Computed values

Crystal  Space group  System  Method  Remark  Result  observed
wolframite-type GaTaO4  P2/c  -  HISS  -  calculated widest DOS gap near the Fermi level E<sub>F</sub> 6.137 eV; calculated occupied-unoccupied gap 6.137 eV  band gap 4.61 eV (powder, diffuse reflectance)
Ir<sub>3</sub>Rh  -  (111)-oriented film, thickness ≈ 9 Å  HSE06  -  calculated energy gap 0.00 eV  -
Ga<sub>6</sub>NP<sub>2</sub>As<sub>3</sub>  #6  zinc on the gallium site (ZnGa) (site 6 of 6), sublattice concentration 1/12  LDA  -  substitution energy 0.72 eV  -
InAl<sub>2</sub>P<sub>2</sub>As(010) surface  #8  4.0-Å-thick slab  HSE06  -  specific surface energy 0.65 J/m^2  -
Ba<sub>2</sub>ZnAl<sub>2</sub>  #12  mercury on the zinc site (HgZn), sublattice concentration 1/7  HSE06  -  near-Fermi-level density of states (DOS, window half-width ≈ 0.4 eV) 0.629 states/eV per atom  -
Sr2PdAg  P4/mmm  (110) surface, 10.6 Å film  MVS  -  calculated energy gap 0.00 eV  -
BiO<sub>2</sub>  #52  -  SCAN+rVV10  -  calculated widest DOS gap near the Fermi level E<sub>F</sub> 1.423 eV; calculated occupied-unoccupied gap 1.423 eV  BiO2 (C2/c): optical gap 2.0 eV (at an unstated temperature)
PdPtF<sub>8</sub>  #44  -  HSE06  -  average distance from Pt to its 6 nearest neighbors 1.955 Å  -
AgAl<sub>7</sub>  #166  -  HSE06  -  near-Fermi-level density of states (DOS, window half-width ≈ 0.4 eV) 0.315 states/eV per atom  -
SrGe<sub>2</sub>O<sub>5</sub>  #2  neutral vacancy on the strontium sublattice (VSr), pure-element reservoirs, 48-atom supercell  PET-OMat-S (machine-learned potential)  -  formation energy E<sub>f</sub> 9.31 eV  -
WSSe  -  antimony on the tungsten site (SbW) (next to 4 S and 2 Se) in a sheet, 25% Sb-doped  TASK  doubtful  vacuum work function 5.16 eV  -
Mg3Sc9O2  P-3m1  Cd substituting for Mg (site 2 of 2), 1 in 6  PBEsol  -  substitution energy -0.84 eV  -
HfTi3Si4  Pmc21  (110) surface, 8.3 Å film  mBEEF  -  near-Fermi-level density of states (DOS, window half-width ≈ 0.2 eV) 0.653 states/eV per atom  -
InBr<sub>3</sub>  #12  two-dimensional structure, 2-layer slab  rev-vdW-DF2  -  ionization potential (IP) 7.36 eV  -
La<sub>3</sub>AgAl<sub>3</sub>Ge<sub>2</sub>  #157  neutral native aluminum interstitial (Al<sub>i</sub>), pure-element reservoirs, 27-atom supercell  PET-OMAD-S (machine-learned potential)  -  formation energy E<sub>f</sub> 1.99 eV  -
NbVO<sub>5</sub>  #2  -  DD-r2SCANH  -  calculated energy gap 3.02 eV  -
TaIrCuNi3  R3m  -  SevenNet-l3i5 (machine-learned potential)  -  speed of sound (shear waves, polycrystal) 2.137 km s⁻¹; Debye temperature from elastic constants 309.8 K  -
V4W4Sn  Imm2  -  PET-OMAD-S (machine-learned potential)  -  enthalpy of formation 0.01 eV atom⁻¹  -
Ti<sub>3</sub>TaGa<sub>2</sub>C<sub>2</sub>(11-20) surface  #156  7.6-Å-thick slab  MS-B86bl  -  vacuum work function 3.10 eV  -
Mn<sub>2</sub>SnF<sub>6</sub>  #162  -  HSE06  -  calculated energy gap 3.99 eV  -
chalcopyrite CdSiAs<sub>2</sub>  #122  -  SG4  -  calculated widest DOS gap near the Fermi level E<sub>F</sub> 0.659 eV; calculated occupied-unoccupied gap 0.659 eV  band gap 1.6 eV
Cs<sub>3</sub>KAg<sub>2</sub>SbAs  #6  -  r2SCAN  -  orientationally averaged effective hole mass (harmonic average) 1.772 m0; shear modulus (VRH average) 6.71 GPa; E<sub>Hill</sub> 17.83 GPa; ΔE<sub>mix</sub> vs. Pm Cs<sub>3</sub>KAg<sub>2</sub>Sb<sub>2</sub> and Pm Cs<sub>3</sub>KAg<sub>2</sub>As<sub>2</sub> -4.312 meV/atom; Poisson's ratio (Hill) 0.329; polycrystalline longitudinal sound velocity 2.379 km s⁻¹  -
Zr<sub>3</sub>Nb<sub>2</sub>N<sub>5</sub>  #12  -  r2SCAN  -  near-Fermi-level density of states (DOS, window half-width ≈ 0.4 eV) 0.318 states/eV per atom  -
BaPt<sub>2</sub>Zn<sub>4</sub>  -  (100)-oriented film, thickness ≈ 8 Å, indices referred to the ordered cell, Cd substituted for the outermost Zn  LDA  -  vacuum work function 3.70 eV  -